CdAs2 (P21/c), (001) surface, 8.2 Å film by hybrid DFT (HSE06) -> calculated energy band gap 1.1 eV [experiment: bulk CdAs2 (I4122): band gap = 0.99 eV (300 K, optical absorption)]
In3BAs2Sb2 (P1, triclinic), Fe substituting for In (Fe_In) (site 1 of 3), 1/12 substitution by DFT (r2SCAN) -> lattice parameter along the a axis 4.110 Å, b 7.286 Å, c lattice constant 7.477 Å, average nearest-neighbor distance at the 4-coordinate dopant site 2.490 Å, relative change in volume per atom -2.261 %
Sr2BeP2 (Cmc21, orthorhombic) by DFT-PBEsol (remark: without LO-TO splitting) -> highest Γ-point phonon frequency 565 cm⁻¹
Mg4TeS3O16 (P-43m, cubic) by DFT (r2SCAN) -> density 1.893 g/cm³, mean distance to the closest neighbouring atom 1.599 Å, lattice parameter along the a axis 7.969 Å, avg. distance from S to its 4 NNs 1.463 Å, avg. distance from Te to its 4 NNs 1.784 Å